Relaxed structures from a DFT study of interstitial Pd in As2Se3 (C2/m)

They can include metastable forms and reference structures, such as a clean host or a free molecule. Learned potentials proposed many of the starting structures, and made any amorphous part.

A periodic cell (As20PdSe30, charge +2), relaxed in r2SCAN+rVV10:
51
Lattice="-0.8078 0 9.4708 6.8407 -9.333 0.0162 6.8407 9.333 0.0162" pbc="T T T"
Pd 6.83 7.481 0.025
Se 5.033 5.69 0.247
Se 5.018 -5.655 0.321
Se 11.866 -0.066 0.27
Se 5.021 1.939 0.322
Se 5.083 -1.861 0.365
As 9.475 -3.662 1.333
As 9.468 -0.044 1.329
As 2.694 1.962 1.373
As 9.523 3.656 1.394
As 2.815 -1.859 1.464
Se 7.072 -7.471 2.693
Se 7.064 -3.73 2.663
Se 7.059 0.012 2.68
Se 7.074 3.751 2.706
Se 7.086 7.474 2.814
Se 10.241 -1.861 3.16
Se 10.224 1.891 3.175
Se 3.378 3.724 3.163
Se 3.449 -3.752 3.332
Se 3.447 0.031 3.338
As 7.955 -5.59 4.053
As 8.027 -1.857 4.095
As 1.188 0.04 4.124
As 7.97 1.87 4.067
As 8.033 5.58 4.144
As 4.813 -1.859 5.435
As 11.667 0.039 5.415
As 4.822 5.571 5.395
As 4.889 -5.593 5.481
As 4.887 1.87 5.472
Se 9.407 -3.751 6.208
Se 9.405 0.028 6.195
Se 2.603 -1.861 6.377
Se 2.629 1.894 6.358
Se 9.47 3.722 6.371
Se 5.765 7.471 6.724
Se 5.776 -7.472 6.849
Se 5.778 3.747 6.837
Se 5.779 -3.729 6.865
Se 5.783 0.011 6.86
As 10.032 -1.865 8.076
As 3.321 3.659 8.142
As 3.372 -3.672 8.212
As 3.376 -0.053 8.205
As 10.16 1.954 8.165
Se 7.832 -5.661 9.213
Se 7.764 -1.861 9.169
Se 7.824 1.933 9.215
Se 0.98 -0.065 9.275
Se 7.818 5.687 9.291

A periodic cell (As20PdSe30, charge +1, net moment 1 μB), relaxed in r2SCAN+rVV10 with forces of up to 0.11 eV/Å left:
51
Lattice="-0.8078 0 9.4708 6.8407 -9.333 0.0162 6.8407 9.333 0.0162" pbc="T T T"
Se 4.923 -5.55 0.312
Se 5.045 -1.874 0.306
Se 5.146 1.873 0.333
Se 11.927 -0.005 0.361
Se 5.208 5.587 0.384
Pd 7.536 4.595 1.027
As 9.591 -0.166 1.242
As 9.549 3.373 1.234
As 2.711 -1.802 1.267
As 9.639 -3.804 1.394
As 2.768 1.888 1.357
Se 7.028 -0.066 2.637
Se 7.145 -7.43 2.696
Se 7.148 -3.753 2.662
Se 7.147 7.471 2.868
Se 3.498 0.006 3.22
Se 10.162 1.876 3.181
Se 6.798 3.739 3.181
Se 3.538 -3.754 3.323
Se 10.282 -1.817 3.255
Se 3.468 3.765 3.354
As 8.01 -1.863 4.039
As 8.031 -5.595 4.107
As 1.256 0.036 4.088
As 7.922 1.751 4.088
As 8.246 5.699 4.366
As 4.782 -5.54 5.324
As 4.816 -1.903 5.291
As 11.735 0.048 5.402
As 4.855 5.577 5.405
As 4.836 1.86 5.459
Se 2.603 -1.813 6.25
Se 9.412 3.708 6.324
Se 9.507 -3.7 6.377
Se 9.512 -0.016 6.361
Se 2.628 1.906 6.387
Se 5.811 -3.738 6.66
Se 5.869 7.545 6.717
Se 5.813 -7.439 6.78
Se 5.786 -0.035 6.8
Se 5.835 3.731 6.814
As 3.297 -3.7 8.089
As 10.327 -1.896 8.143
As 10.294 1.795 8.119
As 3.496 0.043 8.227
As 3.462 3.721 8.209
Se 7.754 6.038 8.817
Se 7.903 1.727 9.083
Se 7.961 -1.981 9.171
Se 7.941 -5.589 9.256
Se 1.076 0.089 9.291

A periodic cell (As20PdSe30), relaxed in r2SCAN+rVV10:
51
Lattice="-0.8078 0 9.4708 6.8407 -9.333 0.0162 6.8407 9.333 0.0162" pbc="T T T"
Se 5.038 -1.845 0.331
Se 11.89 -0.044 0.283
Se 4.964 1.866 0.304
Se 5.073 -5.626 0.401
Se 4.952 5.564 0.372
As 9.502 -3.669 1.327
As 2.696 -1.909 1.273
As 9.516 -0.04 1.26
As 2.651 1.922 1.258
As 9.615 3.674 1.346
Se 7.03 7.414 2.472
Se 6.983 -7.416 2.679
Se 7.095 0.034 2.735
Se 7.061 3.66 2.709
Se 7.015 -3.69 2.818
Se 3.383 -3.738 3.213
Se 10.271 -1.882 3.158
Se 3.43 -0.016 3.179
Se 10.346 1.892 3.194
Se 3.415 3.732 3.172
As 1.137 -0.026 3.78
As 7.948 5.604 3.977
As 8.059 -5.562 4.121
As 8.057 -1.854 4.093
As 8.108 1.87 4.085
As 11.909 0.389 5.271
As 4.785 1.813 5.347
As 4.837 -5.429 5.411
As 4.783 -1.799 5.39
As 4.871 5.54 5.463
Pd 0.223 -0.812 5.856
Se 9.418 -3.775 6.245
Se 9.745 -0.022 6.267
Se 2.552 1.831 6.271
Se 9.444 3.763 6.321
Se 2.534 -1.942 6.402
Se 5.83 -3.598 6.742
Se 5.79 0.006 6.725
Se 5.781 3.602 6.709
Se 5.896 -7.215 6.756
Se 5.846 6.926 7.21
As 10.233 1.85 8.132
As 3.279 3.69 8.125
As 10.275 -1.87 8.176
As 3.32 -0.018 8.182
As 3.4 -3.757 8.262
Se 7.827 -5.615 9.131
Se 0.998 -0.024 9.121
Se 7.916 1.85 9.11
Se 7.81 -1.844 9.212
Se 7.929 5.554 9.214

A periodic cell (As20PdSe30), relaxed in r2SCAN+rVV10 with forces of up to 0.14 eV/Å left:
51
Lattice="-0.8078 0 9.4708 6.8407 -9.333 0.0162 6.8407 9.333 0.0162" pbc="T T T"
Se 5.002 -1.869 0.243
Se 5.052 1.82 0.244
Se 5.031 -5.569 0.347
Se 11.927 0.016 0.329
Se 5.097 5.547 0.332
As 2.685 -1.858 1.243
As 2.75 1.884 1.241
As 9.597 -3.769 1.284
As 9.529 3.746 1.301
As 9.423 -0.028 1.388
Se 7.043 -3.958 2.493
Se 7.02 -0.298 2.493
Se 7.097 -7.514 2.622
Se 7.061 7.561 2.603
Se 7.062 3.865 2.658
Se 3.413 -3.697 3.12
Se 3.481 -0.026 3.149
Se 10.279 -1.903 3.182
Se 10.356 1.931 3.156
Se 3.448 3.699 3.161
As 7.977 -2.057 3.922
As 7.994 -5.655 3.965
As 1.229 0.012 4.008
As 7.989 5.732 3.974
As 8.308 2.389 4.3
Pd 7.548 0.249 4.881
As 4.805 1.842 5.34
As 4.887 -5.604 5.39
As 4.771 -1.898 5.369
As 11.792 0.011 5.4
As 4.875 5.615 5.368
Se 2.547 -1.888 6.233
Se 9.45 3.76 6.25
Se 9.5 -3.717 6.295
Se 2.57 1.891 6.259
Se 9.57 -0.053 6.368
Se 5.872 -7.443 6.726
Se 5.813 -3.742 6.731
Se 5.745 -0.033 6.734
Se 5.851 3.704 6.669
Se 5.906 7.473 6.7
As 3.254 0.029 8.09
As 3.408 3.752 8.094
As 3.379 -3.714 8.205
As 10.292 -1.877 8.245
As 10.226 1.793 8.265
Se 7.939 -5.608 9.111
Se 7.944 -1.877 9.143
Se 0.993 0.028 9.093
Se 7.874 5.6 9.134
Se 7.873 1.814 9.179

A periodic cell (As20PdSe30, charge +2), relaxed in r2SCAN+rVV10 with forces of up to 0.10 eV/Å left:
51
Lattice="-0.8078 0 9.4708 6.8407 -9.333 0.0162 6.8407 9.333 0.0162" pbc="T T T"
Pd 6.84 -3.732 0.019
Se 5.033 -5.519 0.234
Se 5.034 -1.953 0.232
Se 11.879 0.073 0.32
Se 5.039 1.797 0.307
Se 5.108 5.6 0.344
As 2.63 -1.924 1.309
As 9.474 3.789 1.326
As 9.544 0.086 1.373
As 2.7 1.78 1.356
As 9.68 -3.733 1.452
Se 7.089 -7.45 2.679
Se 7.091 -0.02 2.677
Se 7.076 3.731 2.679
Se 7.081 7.468 2.673
Se 7.102 -3.734 2.796
Se 3.425 -3.733 3.122
Se 3.396 0.019 3.144
Se 10.236 1.85 3.164
Se 3.467 3.706 3.33
Se 10.307 -1.844 3.35
As 1.137 0.001 4.03
As 7.976 1.863 4.046
As 8.045 -5.629 4.125
As 8.044 -1.839 4.127
As 8.067 5.598 4.11
As 4.833 -5.628 5.381
As 4.832 -1.838 5.381
As 4.806 5.602 5.392
As 11.74 0.003 5.474
As 4.897 1.865 5.459
Se 2.568 -1.84 6.16
Se 9.409 3.709 6.172
Se 2.639 1.847 6.345
Se 9.45 -3.735 6.384
Se 9.481 0.017 6.359
Se 5.774 -3.732 6.712
Se 5.785 -7.448 6.829
Se 5.786 -0.017 6.827
Se 5.792 3.732 6.832
Se 5.797 7.469 6.826
As 3.195 -3.734 8.052
As 3.334 0.086 8.134
As 10.173 1.781 8.15
As 10.242 -1.923 8.196
As 3.404 3.79 8.181
Se 0.996 0.069 9.184
Se 7.838 1.791 9.201
Se 7.768 5.598 9.162
Se 7.839 -5.513 9.275
Se 7.842 -1.947 9.275

A periodic cell (As20PdSe30), relaxed in r2SCAN+rVV10 with forces of up to 0.12 eV/Å left:
51
Lattice="-0.8078 0 9.4708 6.8407 -9.333 0.0162 6.8407 9.333 0.0162" pbc="T T T"
Se 5.066 -5.608 0.255
Se 5.067 -1.858 0.257
Se 11.838 -0.002 0.366
Se 4.997 1.871 0.353
Se 4.993 5.601 0.369
As 9.436 -3.734 1.289
As 2.753 -1.855 1.268
As 9.528 -0.016 1.324
As 2.686 1.886 1.307
As 9.592 3.724 1.28
Se 6.979 -3.734 2.645
Se 6.989 -7.479 2.713
Se 6.991 0.013 2.712
Se 7.135 3.747 2.702
Se 7.134 7.457 2.7
Pd 5.31 5.603 3.143
Se 3.564 -3.734 3.18
Se 10.183 -1.888 3.208
Se 3.414 0.06 3.216
Se 10.255 1.806 3.234
Se 3.341 3.752 3.193
As 7.885 -5.59 4.043
As 7.888 -1.879 4.043
As 1.179 0.028 4.068
As 8.021 1.836 4.084
As 8.187 5.599 4.1
As 4.807 -5.615 5.357
As 4.809 -1.849 5.36
As 4.876 1.883 5.442
As 11.713 -0.016 5.455
As 5 5.601 5.567
Se 9.522 -3.734 6.288
Se 2.584 -1.863 6.275
Se 9.467 -0.033 6.302
Se 2.628 1.9 6.287
Se 9.423 3.732 6.29
Se 5.772 -3.734 6.702
Se 5.797 -7.456 6.763
Se 5.8 -0.011 6.767
Se 5.874 3.653 6.914
Se 5.875 7.548 6.913
As 3.357 -3.734 8.125
As 10.166 -1.883 8.186
As 3.353 0.013 8.167
As 10.194 1.851 8.182
As 3.325 3.747 8.172
Se 7.831 -5.609 9.128
Se 7.832 -1.861 9.129
Se 1.025 -0.024 9.17
Se 7.865 1.887 9.186
Se 7.877 5.598 9.19

A periodic cell (As40PdSe60, charge +4), relaxed in r2SCAN+rVV10:
101
Lattice="-13.6814 0 -0.0324 -6.0329 9.333 -9.487 -6.0329 -9.333 -9.487" pbc="T T T"
Se -13.881 0.041 -18.633
As -16.246 -0.014 -17.663
Se -11.876 -1.857 -16.255
Se -11.82 1.876 -16.26
Se -18.664 -0.006 -16.241
Se -22.298 0.027 -15.88
Se -15.446 -1.884 -15.775
Se -15.429 1.868 -15.781
As -10.866 -3.734 -14.913
As -17.696 -1.871 -14.877
As -10.868 -0.011 -14.903
As -10.783 3.709 -14.923
As -17.649 1.838 -14.848
As -14.138 -3.74 -13.646
As -20.998 -1.842 -13.57
As -14.132 0.031 -13.646
As -20.913 1.879 -13.59
As -14.085 3.74 -13.616
Se -9.516 -5.627 -12.709
Se -16.34 -3.731 -12.658
Se -9.548 -1.857 -12.697
Se -16.352 0 -12.712
Se -16.336 3.752 -12.718
Se -9.483 1.841 -12.613
Se -9.47 5.612 -12.596
Se -13.117 1.874 -12.252
Se -13.188 -5.622 -12.178
Se -19.981 -3.738 -12.163
Se -13.206 -1.869 -12.195
Se -19.961 -0.007 -12.234
Se -19.905 3.725 -12.238
Se -13.111 5.6 -12.209
As -15.519 -5.584 -10.87
As -15.534 -1.887 -10.889
As -15.54 5.606 -10.871
As -8.767 -7.583 -10.803
As -8.914 -3.749 -10.849
As -8.755 0.097 -10.818
As -15.536 1.882 -10.83
As -8.701 3.779 -10.738
As -8.694 7.418 -10.722
Se -17.9 1.828 -9.86
Se -17.917 5.607 -9.885
Se -11.086 -7.509 -9.786
Se -17.945 -5.521 -9.791
Se -17.955 -1.938 -9.789
Se -11.088 0.02 -9.798
Se -11.049 3.741 -9.802
Se -11.045 7.456 -9.792
Se -11.154 -3.751 -9.749
Pd -6.034 -3.732 -9.486
Se -14.594 -3.714 -9.257
Se -14.661 -7.485 -9.209
Se -7.793 -5.526 -9.216
Se -7.804 -1.943 -9.215
Se -14.663 0.044 -9.22
Se -7.845 1.826 -9.164
Se -14.703 3.746 -9.215
Se -14.699 7.46 -9.205
Se -7.832 5.594 -9.122
As -17.055 3.783 -8.284
As -17.048 7.422 -8.268
As -16.993 -7.561 -8.188
As -16.834 -3.716 -8.157
As -16.981 0.118 -8.203
As -10.208 1.873 -8.193
As -10.214 -5.578 -8.117
As -10.23 -1.88 -8.136
As -10.209 5.595 -8.135
Se -12.542 -5.595 -6.812
Se -5.768 -3.727 -6.842
Se -12.56 -1.843 -6.828
Se -5.81 0.021 -6.82
Se -12.642 1.887 -6.788
Se -5.851 3.738 -6.795
Se -12.638 5.602 -6.797
Se -16.277 1.845 -6.41
Se -16.279 5.59 -6.41
Se -16.2 -5.608 -6.309
Se -9.409 -3.734 -6.348
Se -16.232 -1.837 -6.296
Se -9.411 -0.013 -6.323
Se -9.418 3.726 -6.305
As -4.799 -1.807 -5.466
As -11.611 -3.725 -5.36
As -11.636 0.04 -5.397
As -4.855 1.896 -5.45
As -11.669 3.736 -5.41
As -14.883 -3.731 -4.093
As -8.047 -1.868 -4.109
As -14.861 -0.028 -4.069
As -8.08 1.828 -4.122
As -14.916 3.676 -4.053
Se -10.298 -1.858 -3.215
Se -10.304 1.881 -3.196
Se -3.439 0.024 -3.108
Se -13.865 -1.869 -2.724
Se -7.074 -0.019 -2.731
Se -13.906 1.847 -2.699
As -9.508 -0.005 -1.326
Se -11.871 0.042 -0.355

A periodic cell (As40PdSe60, charge +3, net moment 1 μB), relaxed in r2SCAN+rVV10:
101
Lattice="-13.6814 0 -0.0324 -6.0329 9.333 -9.487 -6.0329 -9.333 -9.487" pbc="T T T"
Se -13.899 0.008 -18.667
As -16.252 0.026 -17.664
Se -11.857 -1.874 -16.284
Se -18.694 0.014 -16.268
Se -11.913 1.86 -16.276
Se -22.332 0.013 -15.894
Se -15.458 -1.875 -15.843
Se -15.503 1.835 -15.75
As -10.865 -3.743 -14.895
As -17.686 -1.892 -14.906
As -10.881 0.004 -14.911
As -17.724 1.825 -14.853
As -10.945 3.733 -14.895
As -20.949 -1.87 -13.654
As -20.977 1.845 -13.659
As -14.096 -3.738 -13.636
As -14.064 -0.007 -13.607
As -14.064 3.734 -13.615
Se -9.501 -5.591 -12.687
Se -16.326 -3.732 -12.724
Se -9.501 -1.867 -12.685
Se -9.505 1.868 -12.667
Se -16.305 3.735 -12.696
Se -9.478 5.596 -12.727
Se -16.312 -0.068 -12.635
Se -19.947 -3.728 -12.288
Se -19.953 0 -12.293
Se -19.874 3.694 -12.283
Se -13.089 -5.595 -12.237
Se -13.098 -1.869 -12.24
Se -13.095 1.851 -12.214
Se -13.092 5.601 -12.224
As -15.556 -5.678 -10.851
As -8.696 -3.72 -10.869
As -15.569 -1.805 -10.852
As -8.733 -7.48 -10.833
As -8.724 0.016 -10.841
As -15.527 1.912 -10.824
As -8.73 3.715 -10.757
As -15.549 5.6 -10.836
As -8.735 7.483 -10.746
Se -17.933 -5.616 -9.955
Se -17.934 -1.857 -9.949
Se -17.917 1.877 -9.892
Se -17.911 5.579 -9.861
Se -11.059 -7.435 -9.822
Se -11.036 -3.713 -9.813
Se -11.048 -0.021 -9.819
Se -11.05 3.722 -9.839
Se -11.054 7.482 -9.829
Se -14.733 -7.471 -9.184
Se -7.846 -5.599 -9.2
Se -7.82 -1.851 -9.221
Se -14.71 0.008 -9.213
Se -7.85 1.873 -9.194
Se -14.691 3.746 -9.203
Se -7.857 5.603 -9.151
Se -14.694 7.46 -9.194
Se -14.739 -3.736 -9.02
As -17.202 -3.744 -8.4
As -17.102 -7.535 -8.29
As -10.143 -5.561 -8.257
As -17.066 0.067 -8.302
As -10.114 -1.859 -8.236
As -10.201 1.867 -8.194
As -17.051 3.753 -8.225
As -10.191 5.608 -8.181
As -17.064 7.441 -8.233
Se -5.891 -3.727 -6.751
Se -12.642 1.876 -6.806
Se -5.807 3.705 -6.779
Se -12.658 5.607 -6.804
Se -12.642 -5.45 -6.739
Se -12.607 -1.891 -6.726
Se -5.824 -0.044 -6.731
Se -16.353 -5.708 -6.415
Pd -14.619 -3.747 -6.409
Se -16.254 -1.812 -6.411
Se -16.256 1.829 -6.395
Se -9.426 3.743 -6.354
Se -16.283 5.596 -6.393
Se -9.299 -3.725 -6.326
Se -9.412 0.052 -6.285
As -4.839 -1.929 -5.376
As -11.645 0.067 -5.392
As -4.803 1.84 -5.395
As -11.662 3.764 -5.43
As -11.476 -3.689 -5.335
As -14.927 0.022 -4.162
As -14.918 3.728 -4.162
As -8.033 -1.861 -4.133
As -8.024 1.87 -4.122
As -14.852 -3.736 -3.968
Se -10.275 -1.84 -3.21
Se -3.46 0 -3.182
Se -10.265 1.944 -3.143
Se -13.831 -1.843 -2.797
Se -13.919 1.878 -2.784
Se -7.055 0.01 -2.731
As -9.495 -0.049 -1.323
Se -11.893 -0.044 -0.424

A periodic cell (As40PdSe60, charge +2), relaxed in r2SCAN+rVV10:
101
Lattice="-13.6814 0 -0.0324 -6.0329 9.333 -9.487 -6.0329 -9.333 -9.487" pbc="T T T"
Se -13.922 -0.001 -18.665
As -16.268 0.028 -17.656
Se -11.883 -1.905 -16.255
Se -12.002 1.794 -16.272
Se -18.721 0.013 -16.242
Se -22.369 0.006 -15.852
Se -15.47 -1.858 -15.832
Se -15.536 1.84 -15.711
As -10.857 -3.766 -14.856
As -17.693 -1.883 -14.872
As -10.937 -0.033 -14.888
As -11.083 3.67 -14.88
As -17.767 1.853 -14.839
As -20.971 -1.864 -13.661
As -21.025 1.854 -13.672
As -14.086 -3.734 -13.595
As -14.079 -0.004 -13.584
As -14.111 3.741 -13.61
Se -9.514 -5.595 -12.685
Se -16.33 -3.734 -12.707
Se -9.517 -1.863 -12.668
Se -16.347 3.724 -12.683
Se -9.515 5.579 -12.734
Se -16.326 -0.074 -12.598
Se -9.548 1.857 -12.645
Se -19.962 -3.718 -12.287
Se -19.972 0.019 -12.313
Se -19.914 3.673 -12.273
Se -13.076 -5.568 -12.182
Se -13.09 -1.858 -12.223
Se -13.113 1.847 -12.206
Se -13.114 5.594 -12.218
As -8.735 -7.474 -10.834
As -15.589 -5.687 -10.797
As -8.683 -3.691 -10.838
As -15.593 -1.799 -10.835
As -8.728 0.021 -10.827
As -15.53 1.903 -10.789
As -8.757 3.714 -10.772
As -15.559 5.587 -10.818
As -8.761 7.476 -10.756
Se -17.944 -5.606 -9.91
Se -17.93 -1.834 -9.914
Se -11.067 -7.398 -9.804
Se -11.033 -3.691 -9.771
Se -11.043 -0.025 -9.785
Se -17.916 1.873 -9.838
Se -11.065 3.718 -9.821
Se -17.927 5.546 -9.828
Se -11.075 7.491 -9.826
Se -7.829 -5.594 -9.197
Se -7.798 -1.85 -9.22
Se -14.701 0.016 -9.2
Se -7.842 1.886 -9.197
Se -14.684 3.741 -9.191
Se -14.719 7.442 -9.162
Se -14.769 -7.465 -9.108
Se -7.879 5.598 -9.144
Se -14.739 -3.744 -8.964
As -10.124 -5.54 -8.252
As -17.181 -3.753 -8.328
As -17.06 0.045 -8.259
As -17.127 -7.504 -8.18
As -10.105 -1.825 -8.178
As -10.181 1.888 -8.173
As -17.052 3.74 -8.191
As -10.193 5.609 -8.165
As -17.099 7.435 -8.232
Se -12.623 1.889 -6.782
Se -12.674 5.607 -6.751
Se -12.638 -5.437 -6.73
Se -5.927 -3.724 -6.726
Se -12.559 -1.809 -6.698
Se -5.794 -0.056 -6.706
Se -5.792 3.687 -6.742
Se -16.492 -5.687 -6.36
Pd -14.575 -3.783 -6.404
Se -16.215 -1.846 -6.376
Se -9.293 -3.709 -6.268
Se -9.339 0.075 -6.285
Se -16.234 1.819 -6.341
Se -9.415 3.768 -6.341
Se -16.275 5.597 -6.342
As -11.586 0.083 -5.377
As -11.654 3.766 -5.397
As -11.489 -3.658 -5.302
As -4.814 -1.966 -5.347
As -4.785 1.817 -5.347
As -14.932 0.009 -4.168
As -14.937 3.729 -4.171
As -8.034 -1.84 -4.12
As -7.998 1.886 -4.062
As -14.863 -3.75 -3.986
Se -10.274 -1.822 -3.196
Se -3.476 -0.004 -3.181
Se -10.257 1.942 -3.097
Se -13.862 -1.868 -2.782
Se -13.93 1.865 -2.788
Se -7.031 0.028 -2.709
As -9.528 -0.044 -1.265
Se -11.896 -0.08 -0.41

A periodic cell (As40PdSe60), relaxed in r2SCAN+rVV10:
101
Lattice="-13.6814 0 -0.0324 -6.0329 9.333 -9.487 -6.0329 -9.333 -9.487" pbc="T T T"
Se -13.845 0.043 -18.638
As -16.197 0.004 -17.731
Se -11.855 -1.907 -16.279
Se -18.668 0.068 -16.244
Se -11.845 1.774 -16.103
Se -15.451 -1.855 -15.829
Se -22.284 -0.009 -15.841
Se -15.406 1.85 -15.758
As -10.84 -3.724 -14.904
As -17.677 -1.825 -14.888
As -10.839 -0.121 -14.864
As -17.687 1.903 -14.858
As -10.714 3.391 -14.539
As -14.209 3.399 -13.934
As -20.928 1.898 -13.653
As -14.098 -3.724 -13.573
As -20.939 -1.83 -13.619
As -14.096 -0.119 -13.614
Se -16.349 -3.695 -12.662
Se -16.334 -0.005 -12.674
Se -9.533 1.846 -12.729
Se -16.276 3.78 -12.715
Se -9.463 -5.554 -12.631
Se -9.485 -1.859 -12.648
Se -9.469 5.683 -12.64
Se -13.09 1.771 -12.369
Se -19.952 0.065 -12.265
Se -19.942 3.746 -12.269
Se -13.109 -5.546 -12.199
Se -19.929 -3.679 -12.24
Se -13.086 -1.906 -12.198
Se -12.982 5.939 -11.958
As -15.531 1.868 -10.857
As -15.464 5.627 -10.891
As -8.685 -7.431 -10.801
As -8.699 -3.71 -10.813
As -15.573 -1.875 -10.766
As -8.739 3.816 -10.772
As -8.664 7.517 -10.817
As -15.609 -5.535 -10.736
As -8.744 -0.005 -10.741
Se -17.849 1.914 -9.887
Se -17.878 5.613 -9.867
Se -11.014 -7.424 -9.834
Se -17.944 -5.559 -9.792
Se -11.051 -3.731 -9.822
Se -17.9 -1.807 -9.819
Se -11.096 0.044 -9.837
Se -11.08 3.8 -9.84
Se -11.029 7.572 -9.814
Se -14.713 -3.719 -9.157
Se -7.877 -1.761 -9.172
Se -14.67 0.034 -9.183
Se -7.893 1.909 -9.154
Se -14.645 3.775 -9.225
Se -7.854 5.6 -9.169
Se -14.692 7.528 -9.201
Se -14.737 -7.415 -9.14
Se -7.826 -5.532 -9.143
As -16.979 3.802 -8.285
As -17.021 7.466 -8.257
As -17.054 -7.463 -8.166
As -10.166 -5.513 -8.21
As -10.244 -1.813 -8.169
As -16.993 0.061 -8.208
As -10.221 1.906 -8.184
As -10.21 5.631 -8.174
As -17.13 -3.702 -8.128
Se -5.923 -3.393 -7.013
Se -12.645 -5.582 -6.754
Se -12.66 -1.824 -6.769
Se -5.82 0.219 -6.835
Se -5.799 3.788 -6.79
Se -12.655 5.659 -6.781
Se -12.676 1.911 -6.732
Se -9.438 -3.649 -6.353
Se -9.436 0.045 -6.359
Se -9.442 3.78 -6.356
Se -16.239 5.634 -6.362
Se -16.3 -5.555 -6.307
Se -16.297 -1.812 -6.341
Se -16.222 1.918 -6.303
As -4.933 -1.733 -5.524
As -11.664 -3.692 -5.406
As -11.64 0.059 -5.371
As -4.809 1.962 -5.409
As -11.661 3.774 -5.387
Pd -6.43 -4.244 -4.735
As -14.914 0.056 -4.163
As -14.891 -3.694 -4.129
As -8.066 1.961 -4.093
As -14.892 3.771 -4.145
As -7.929 -1.739 -3.971
Se -10.252 -1.815 -3.195
Se -10.335 1.917 -3.231
Se -3.436 0.046 -3.14
Se -13.896 -1.826 -2.766
Se -13.877 1.909 -2.799
Se -7.052 0.224 -2.663
As -9.56 0.054 -1.331
Se -11.886 0.032 -0.354

A periodic cell (As40PdSe60, charge +1, net moment 1 μB), relaxed in r2SCAN+rVV10:
101
Lattice="-13.6814 0 -0.0324 -6.0329 9.333 -9.487 -6.0329 -9.333 -9.487" pbc="T T T"
Se -13.897 -0.001 -18.671
As -16.227 0.007 -17.666
Se -18.688 0 -16.258
Se -11.934 1.838 -16.259
Se -11.869 -1.868 -16.239
Se -15.449 -1.872 -15.818
Se -22.328 0.017 -15.845
Se -15.443 1.835 -15.773
As -10.858 -3.734 -14.863
As -17.69 -1.883 -14.901
As -10.883 -0.002 -14.872
As -17.676 1.827 -14.863
As -11.001 3.723 -14.895
As -20.973 -1.866 -13.661
As -14.099 -3.734 -13.584
As -14.081 -0.009 -13.573
As -20.973 1.863 -13.643
As -14.074 3.728 -13.59
Se -9.518 -5.598 -12.677
Se -16.337 -3.734 -12.686
Se -9.519 -1.865 -12.676
Se -9.518 1.874 -12.666
Se -16.323 3.722 -12.689
Se -9.473 5.597 -12.712
Se -16.332 -0.046 -12.628
Se -19.966 -3.733 -12.294
Se -19.959 0.002 -12.294
Se -13.101 -5.595 -12.196
Se -13.097 -1.87 -12.201
Se -13.095 1.853 -12.2
Se -19.887 3.676 -12.229
Se -13.087 5.598 -12.211
As -8.735 -7.483 -10.824
As -15.59 -5.652 -10.808
As -8.71 -3.73 -10.828
As -15.591 -1.826 -10.813
As -8.73 0.012 -10.824
As -15.566 1.883 -10.792
As -8.733 3.73 -10.794
As -15.567 5.597 -10.815
As -8.734 7.462 -10.791
Se -17.948 -5.615 -9.893
Se -17.942 -1.846 -9.894
Se -17.922 1.897 -9.865
Se -17.918 5.594 -9.851
Se -11.056 -7.445 -9.805
Se -11.043 -3.727 -9.788
Se -11.051 -0.016 -9.804
Se -11.054 3.73 -9.829
Se -11.055 7.47 -9.828
Se -14.74 -7.466 -9.15
Se -7.828 -5.601 -9.204
Se -7.824 -1.857 -9.208
Se -14.735 0.005 -9.162
Se -7.856 1.871 -9.185
Se -14.71 3.736 -9.176
Se -7.858 5.601 -9.163
Se -14.714 7.46 -9.173
Se -14.727 -3.733 -9.052
As -17.158 -3.735 -8.288
As -17.095 -7.476 -8.213
As -10.134 -5.584 -8.207
As -10.132 -1.86 -8.198
As -17.085 0.023 -8.224
As -10.187 1.875 -8.182
As -17.063 3.745 -8.212
As -10.188 5.606 -8.184
As -17.069 7.459 -8.218
Se -5.914 -3.73 -6.782
Se -5.88 0.01 -6.759
Se -12.649 1.877 -6.775
Se -12.664 5.603 -6.786
Se -12.617 -5.559 -6.742
Se -12.604 -1.877 -6.738
Se -5.832 3.729 -6.747
Se -16.387 -5.638 -6.377
Pd -14.503 -3.734 -6.424
Se -16.343 -1.833 -6.38
Se -16.283 1.848 -6.356
Se -9.317 -3.729 -6.317
Se -9.389 0.041 -6.292
Se -9.414 3.745 -6.329
Se -16.276 5.601 -6.345
As -4.933 -1.876 -5.401
As -11.626 0.053 -5.384
As -4.837 1.861 -5.38
As -11.657 3.755 -5.415
As -11.52 -3.724 -5.349
As -14.934 0.003 -4.155
As -14.941 3.729 -4.174
As -8.037 -1.86 -4.103
As -8.043 1.872 -4.087
As -14.818 -3.735 -3.992
Se -10.287 -1.852 -3.202
Se -3.481 -0.006 -3.178
Se -10.293 1.912 -3.139
Se -13.927 1.867 -2.801
Se -13.854 -1.815 -2.742
Se -7.054 0.013 -2.717
As -9.535 -0.021 -1.299
Se -11.89 -0.04 -0.387
